According to HSE06, CaSnO₂S (space group No. 99) has a theoretical smallest direct gap of 1.915 eV.
According to LDA, Ag₂Cu₃Al₃ (space group No. 155) has a theoretical band gap of 0.0 eV.
At the HSEsol level, LiO₈ (space group No. 22) shows a density of states within about 0.2 eV of the Fermi level of 0.153 states/eV per atom.
According to r2SCAN+D3(BJ)-ATM, Fr₂LuAgBr₆ (space group No. 225) has a hole mass (harmonic mean over directions) of 0.690 m_e.
According to HSE12+SOC, Zr₄Nb₄Al₃Ga (space group No. 38) has a volume of 19 Å³ per atom.
At the PET-OMat-S (machine-learned potential) level, MgSmZn (space group No. 189) shows a volume of 24 Å³ per atom.
According to MACE-MPA-0 (machine-learned potential), BaSrLuAsO6 (space group F-43m) has an elastic Debye temperature of 488.2 K.
According to HSE06, Ag4S3O3 (space group P1) (-1% biaxial strain in the (100) plane) has a theoretical smallest direct gap of 0.983 eV.
According to LDA, NaAg₃TiS₄ (space group No. 215) has a theoretical smallest direct gap of 1.877 eV.
According to PBEsol, Sr₂Cr₂OTe₂F₂ (space group No. 139) (at p = 12 GPa) has a theoretical band gap of 0.0 eV.
According to r2SCAN+D4, GaAl₃N₃As (space group No. 6) (+1.6% [100] uniaxial strain) has a density of states within about 0.2 eV of the Fermi level of 0.047 states/eV per atom, an energy relative to the unstrained cell of 2.562 meV/atom and a uniaxial stress, positive in tension of 4.043 GPa.
According to PBEsol, CsRbAgSb (space group No. 40) (under biaxial strain of +1.5% in the (001) plane) (remark: doubtful) has a static permittivity of 13.
According to HSE06, Rb₂PdF₂Cl₂ (space group No. 25) has a theoretical smallest direct gap of 3.329 eV.
According to SevenNet-0 (machine-learned potential), Sc3TaO (space group Pm-3m) has a volume of 18 Å³ per atom.
At the HSE12s+SOC level, tungsten diboride (space group No. 166) shows a volume of 9 Å³ per atom. In experiments on WB2 (P6/mmm), the volume is 8.03 Å³/atom (diffraction).
At the r2SCAN+D3(BJ)-ATM level, KCuS (space group No. 63) (remark: without LO-TO splitting) shows a top optical phonon of 424 cm⁻¹.
According to optB88-vdW, Zr3Cu4Si2 (space group P-62m) (on the lattice of Zr3Cu4Ge2) has a density of states within about 0.2 eV of the Fermi level of 0.413 states/eV per atom.
According to evGW0@PBEsol, Tl₂ZnGeS₄ (space group No. 121) (at the lattice parameters of Tl₂CdGeS₄) has a theoretical band gap of 1.8 eV.
At the r2SCAN+rVV10 level, skippenite (Bi₂Se₂Te) (space group No. 166) (+3.6% [1-100]/[11-20] shear strain) shows an energy relative to the unstrained cell of 3.435 meV/atom and a shear stress of 0.990 GPa.
At the r2SCAN level, scandium niobate (space group No. 15) shows a volume of 11 Å³ per atom.
According to r2SCAN+D3(BJ), HP1-SiS2 (space group P21/c) has an energy of formation of -0.8 eV per atom. Measurements on SiS2 (Ibam) find a formation enthalpy of -250.6 kJ/mol (298 K).
According to OFR2, Lu2In2GaN5 (space group R-3m) has a volume of 12 Å³ per atom.
At the PBEsol level, Ga₃B₄P₇ (space group No. 119) (remark: doubtful: the gap is so narrow that the bands may be inverted) shows a hole mass (harmonic mean over directions) of 0.244 m_e.
At the r2SCAN level, Ba₂Te₂SeS (space group No. 1) (under biaxial strain of -1.2% in the (001) plane) (remark: without LO-TO splitting) shows a top optical phonon of 278 cm⁻¹.
At the DSH level, Ge₂TiF₈ (space group No. 12) shows a theoretical smallest direct gap of 5.732 eV.
According to PET-OMat-S (machine-learned potential), NbNi₂Si₂ (space group No. 139) (remark: without LO-TO splitting) has a top optical phonon of 536 cm⁻¹.
At the PBEsol level, YInN₂ (space group No. 31) shows a lowest optical phonon at the zone centre (negative if imaginary) of 84.54 cm⁻¹.
According to MACE-MPA-0 (machine-learned potential), LiSrZnF₆ (space group No. 149) (under biaxial strain of -0.75% in the (0001) plane) has a lowest optical phonon at the zone centre (negative if imaginary) of 84.67 cm⁻¹.
According to r2SCAN, Rb₂Cs₂ThO₄ (space group No. 12) (remark: doubtful) has a hole mass (harmonic mean over directions) of 2.303 m_e.
According to r2SCAN+D3(BJ), HfTiSe2Te2 (space group P-3m1) (+1.5% uniaxial strain along [11-20]) has a lattice constant a of 3.756 Å, a lattice constant c of 12.70 Å, a density of 6.785 g/cm³, a mean distance to the nearest neighbour of 2.716 Å, a shortest distance from Hf to its first shell of neighbours of 2.841 Å and a longest distance from Hf to its first shell of neighbours of 2.850 Å.
According to PBEsol, PtGeSi (space group No. 189) has a density of 10.13 g/cm³, a mean distance to the nearest neighbour of 2.565 Å, a lattice constant a of 6.391 Å, a lattice constant c of 4.112 Å and a mean distance from the Pt site to its 12 nearest neighbours of 2.857 Å.
At the r2SCAN level, L21 MnCo₂Ge (biaxially strained by -4.5% in the (001) plane, cell otherwise fixed) shows a net moment of 1.3 μB per atom. Experiment gives unstrained MnCo2Ge (Fm-3m) a saturation moment per atom of 1.27 μB (magnetisation measurement).